According to HSE06, rhombohedral Cu5Ge (space group R32) has a theoretical bandgap of 0.00 eV.
At the PBEsol level, cubic V3Ru (space group Pm-3n) shows a theoretical bandgap of 0.00 eV.
According to GW (G0W0@r2SCAN), tetragonal Cs2AgI (space group P4/mmm) has a theoretical smallest direct gap of 3.027 eV.
At the PBEsol level, triclinic ordered CsGaBr0.5Cl2.5 (space group P1) shows a minimum optical phonon frequency ω_min at the Γ point (imaginary modes negative) of 32.07 cm-1, a one-third of the trace of the high-frequency dielectric tensor of 2.824 and a directionally averaged long-wavelength refractive index of 1.681.
According to r2SCAN+D3(BJ), monoclinic Sb3GaSe3STe2 (space group Cm) has an effective mass of electrons of 0.38 m_e.
According to LDA, tetragonal TiCuGa2 (space group P4/mmm) has a formation energy from the elements of -0.44 eV atom⁻¹.
According to PBEsol, tetragonal Sc6Co3IrSn2 (space group I4mm) has a theoretical bandgap of 0.00 eV.
At the PBEsol level, trigonal Ba2H3I (space group P-3m1) (remark: without LO-TO splitting) shows a highest-frequency Γ mode without LO–TO splitting of 870 cm-1.
At the PBEsol level, trigonal potassium hexachlorotitanate(IV) (space group P-3m1) shows a static dielectric constant ε0 of 12.4.
At the SevenNet-0 (machine-learned potential) level, Hf2CSn MAX phase (space group P63/mmc) (remark: without LO-TO splitting) shows a highest-frequency Γ mode without LO–TO splitting of 445 cm-1.
According to HSE06, La2PtGa (space group Amm2) has a theoretical bandgap of 0.00 eV.
According to B3LYP, tetragonal LiZn2GaS4 (space group I-42m) has a theoretical bandgap of 4.03 eV.
According to PBEsol, Fe7Ni (space group Im-3m) has a mean density of states in a window of roughly ±0.2 eV centred on EF of 1.083 states/eV per atom, a DOS spin polarization near EF of -5.64 % and a maximum local spin moment of 2.436 μB.
According to MACE-MPA-0 (machine-learned potential), Y2NO (space group R-3m) has a formation energy from the elements of -2.45 eV atom⁻¹.
According to HSE06, monoclinic ZnGe (space group Cm) has a mean density of states in a window of roughly ±0.2 eV centred on EF of 0.283 states/eV per atom.
According to PBE0-1/3+SOC, Mg2SeTe (space group I-42d) (+2.4% biaxial strain in the (001) plane, other dimensions held) has a theoretical bandgap of 3.96 eV.
At the MACE-MPA-0 (machine-learned potential) level, wolframite-type nickel(II) molybdate (-1% equibiaxial strain in (010)) (remark: not the ground state; without LO-TO splitting) shows a highest-frequency Γ mode without LO–TO splitting of 811 cm-1. When unstrained NiMoO4 (P2/c) is measured, the highest zone-centre phonon is 852 cm⁻¹ (polycrystal, 295 K, Raman spectroscopy).
At the PBEsol level, rhombohedral Ca2InIO6 (space group R3) (remark: without LO-TO splitting) shows a highest-frequency Γ mode without LO–TO splitting of 616 cm-1.
At the WC level, orthorhombic YHgGa2Al (space group F222) shows a mean density of states in a window of roughly ±0.4 eV centred on EF of 0.368 states/eV per atom.
At the LDA level, tetragonal ordered CsNa0.5Li0.5Se (space group P-4m2) shows a formation energy from the elements of -1.19 eV atom⁻¹.
At the PBE0 level, tetragonal strontium gallium tantalate (space group I4/m) shows a theoretical bandgap of 6.46 eV.
At the HSE06 level, tetragonal ordered Cd0.8Hg0.2Se0.2Te0.8 (space group I-4) shows an atomic volume of 34.0 A^3/atom.
According to HSE12s, hexagonal LuCo3B2 (space group P6/mmm) has a theoretical bandgap of 0.00 eV. Experimentally, it has a band gap of 0 eV (a metal, no gap).
At the HSEsol level, rhombohedral Nb2WMo4 (space group R3m) shows a theoretical bandgap of 0.00 eV.